Within DFT (r2SCAN), NaPd₃H₂ (sodium palladium hydride) [Cmmm, #65] is found to have a ρ of 8.36 g/cm^3, an energy above the convex hull of competing phases of 17 meV/atom, a cohesion energy of 3.20 eV/atom and a DOS(EF) of 0.24 per eV per atom. Within DFT (r2SCAN), the (211) surface plane of intermetallic Sr₂Rh [Fm-3m, #225] is found to have a γ_surf of 0.40 J m-2. LiSiBO₄ [I-4, #82] was studied in hybrid DFT (HSE06), where its calculated smallest direct gap equals 9.18 eV. Within DFT (r2SCAN), the (114) surface plane of intermetallic La₅Ag₃ [I4/mcm, #140] is found to have an E_vac − EF of 2.94 eV. NaAgAl₂Se₄ (sodium silver aluminum selenide) [I-4, #82] was studied in hybrid DFT (HSE06), where its calculated bandgap energy equals 2.81 eV. Within r2SCAN+rVV10, RbNaPbO₃ (rubidium sodium lead oxide) [C2/c, #15] is found to have a total magnetic moment per atom of 0.00 Bohr magnetons per atom. Within DFT (r2SCAN), Li₂MgGeTe₄ [I-4, #82] is found to have a calculated bandgap energy of 1.45 eV. Within DFT (r2SCAN), intermetallic TiTa₄ [R-3m, #166] is found to have a ρ of 14.36 g/cm^3, an energy above the convex hull of competing phases of 53 meV/atom, a cohesion energy of 7.26 eV/atom and a DOS(EF) of 1.44 per eV per atom. The (10-13) surface plane of intermetallic Fe₂Co₃Al [P-3m1, #164] was studied in DFT (r2SCAN), where its γ_surf equals 2.76 J m-2. ordered Hg₀.₂Cd₀.₈Te [I-4, #82] was studied in G0W0 with spin-orbit coupling, where its calculated bandgap energy equals 1.12 eV. In experiments on Hg0.2Cd0.8Te (alloy, F-43m), the band gap is 1.05 eV (300 K, optical transmission). HfP₂ (hafnium phosphide) [Pnma, #62] was studied in derived from the RPA on formation and cohesion (on r2SCAN's orbitals), where its RPA-calculated compound formation energy ΔEf per P equals -1.46 eV. NbS [P-6m2] was studied in DFT (r2SCAN), where its average volume per atom equals 15.6 Å3/atom. As measured, it has a volume of 15.55 Å³/atom (diffraction).